{"formula": "Ta3AlC2 MAX phase", "case": "Na incorporated on the Ta sublattice (3-fold site), 1 in 24", "xc": "HSE", "density of states within about 0.4 eV of the Fermi level [states/eV per atom]": 0.179}
{"formula": "tetracobalt nitride", "sg": "Pm-3m", "xc": "r²SCAN", "density of states within about 0.4 eV of the Fermi level [states/eV per atom]": 0.869, "spin polarisation near the Fermi level [%]": -78.48, "largest spin moment on one atom [μB]": 2.099, "lab value": "Co4N (Pm-3m): ordered moment = 1.43 μB (film, for Co, 300 K, XMCD)"}
{"formula": "MgLaRhSi2", "sg": "I-4m2", "xc": "optB86b-vdW", "density of states within about 0.4 eV of the Fermi level [states/eV per atom]": 0.499}
{"formula": "Nb6NiCu", "sg": "I4/mmm", "case": "neutral Ni vacancy, 32-atom cell", "xc": "GGA-PBEsol", "density of states within about 0.4 eV of the Fermi level [states/eV per atom]": 0.972}
{"formula": "HfZrCGe", "sg": "P-6m2", "case": "neutral missing Zr atom, 32-atom cell", "xc": "r²SCAN", "density of states within about 0.4 eV of the Fermi level [states/eV per atom]": 0.298}
{"formula": "VNbMo2O10", "sg": "P4mm", "case": "neutral H interstitial, 28-atom cell", "xc": "HSE", "density of states within about 0.4 eV of the Fermi level [states/eV per atom]": 0.043, "spin polarisation near the Fermi level [%]": -47.69, "net spin moment of the cell [μB]": 1, "largest spin moment on one atom [μB]": 0.748}
{"formula": "Sc3AsS2", "sg": "Immm", "case": "neutral As interstitial, 30-atom cell", "xc": "LDA", "density of states within about 0.4 eV of the Fermi level [states/eV per atom]": 0.425}
{"formula": "La2Cu3Ga4Al", "sg": "P-4m2", "case": "Hf incorporated on the La sublattice, 1 in 8", "xc": "r²SCAN+SOC", "density of states within about 0.4 eV of the Fermi level [states/eV per atom]": 0.403}
{"formula": "Hf5ZrC3N3", "sg": "P3m1", "xc": "r²SCAN", "density of states within about 0.4 eV of the Fermi level [states/eV per atom]": 0.210}
{"formula": "WSnS4", "sg": "C2/m", "xc": "r²SCAN+rVV10", "density of states within about 0.4 eV of the Fermi level [states/eV per atom]": 0.325}
{"formula": "HfRh6Ga", "sg": "P4/mmm", "case": "neutral Rh-on-Hf antisite, 32-atom cell", "xc": "r²SCAN+D3(BJ)-ATM", "density of states within about 0.4 eV of the Fermi level [states/eV per atom]": 0.874}
{"formula": "Ru2Rh", "sg": "P3m1", "case": "Pd incorporated on the Rh sublattice (site 4 of 4), 8.33% Pd", "xc": "GGA-PBEsol", "density of states within about 0.4 eV of the Fermi level [states/eV per atom]": 0.979}